With PBEsol, we obtain for cubic CaSiO3 perovskite (space group Pm-3m) (-4.5% uniaxial strain along [001]) a calculated band-gap energy of 4.19 eV.

With HSE06, we obtain for RbAg2TlSe2 (space group C2/m) a calculated band-gap energy of 1.20 eV.

Calculations on Zr3Co8In (space group P3m1) (spins ferromagnetic) with PBEsol yield a calculated band-gap energy of 0.00 eV.

Calculations on SrCa2Te3 (space group C2/c, No. 15) with B1WC yield a calculated band-gap energy of 2.43 eV.

With HSE06, we obtain for Sn3Ge3Se5Te (space group P4mm) (+0.8% biaxial strain in the (001) plane) a calculated band-gap energy of 0.48 eV.

With r2SCAN+rVV10, we obtain for Zr2B3 (space group Cmcm, No. 63) a calculated band-gap energy of 0.00 eV.

Calculations on CdTiN2 (space group P3m1, No. 156) with TASK yield a calculated band-gap energy of 1.31 eV.

With HSE12, we obtain for alpha-N (space group Pa-3, No. 205) (pressure: 1 GPa) (remark: doubtful: the result may owe much to the strain of another method's geometry) a calculated band-gap energy of 9.95 eV. When N2 (Pa-3) is measured, the optical gap is 8.5 eV (film, 6 K, VUV absorption).

With HISS, we obtain for Gd4PtHg2Ga (space group Pmmm) (-1.5% uniaxial strain along [010]) a calculated band-gap energy of 0.00 eV.

With PBEsol, we obtain for In3Ga4P6As (space group R3m, No. 160) ((0001)-plane biaxial strain: +3%, cell clamped out of plane) a calculated band-gap energy of 0.39 eV.

With HISS, we obtain for Y4Co4InGa (space group C2, No. 5) (in the ferromagnetic phase) a calculated band-gap energy of 0.00 eV.

Calculations on Pd2AgCu2In (space group P-6m2) (at 12 GPa) with PBEsol yield a calculated band-gap energy of 0.00 eV.

With MS2, we obtain for GaB4As3PSb (space group P1, No. 1) (pressure: 6 GPa) a calculated band-gap energy of 1.18 eV.

Calculations on In2GaPBi2 (space group I-4m2, No. 119) (at the lattice parameters of In2GaPSb2) with LDA yield a calculated band-gap energy of 0.00 eV.

Calculations on Cu3TaS3Te (space group R3m, No. 160) (ε_[1-100] = -2%, uniaxial) with HSE06 yield a calculated band-gap energy of 2.45 eV.

Calculations on Cu2CdGeTe4 (space group C2, No. 5) with PBEsol yield a calculated band-gap energy of 0.00 eV.

With PBEsol, we obtain for SnGe4Se5 (space group C2/m, No. 12) a calculated band-gap energy of 0.00 eV.

With HSE06, we obtain for Mn2CoAl (space group F-43m) (-0.75% biaxial strain in the (110) plane) a calculated band-gap energy of 0.00 eV.

With HSE06, we obtain for NaZn2AlSe4 (space group I-42m, No. 121) a calculated band-gap energy of 2.71 eV.

With HSE06, we obtain for Nb3VO8F4 (space group Pmm2, No. 25) (at the lattice parameters of TaNb3O8F4) a calculated band-gap energy of 2.96 eV.

Calculations on C14H12Cl6Si2 (space group P-1, No. 2) ((001) biaxial strain, ε = +1.5%) with OFR2 yield a calculated band-gap energy of 4.22 eV.

With HSE12, we obtain for beta-Li3TaO4 (space group C2/c, No. 15) a calculated band-gap energy of 6.71 eV. As measured, Li3TaO4 (C2/c) has a smallest direct gap of 4.85 eV (diffuse reflectance).

Calculations on C10H7Cl2NO3S (space group P-1, No. 2) with r2SCAN+D3(BJ) yield a calculated band-gap energy of 2.92 eV.

Calculations on PdPt2Si4 (space group R-3m, No. 166) ((0001) biaxial strain, ε = -1.6%) with v2-sregTM yield a calculated band-gap energy of 0.00 eV.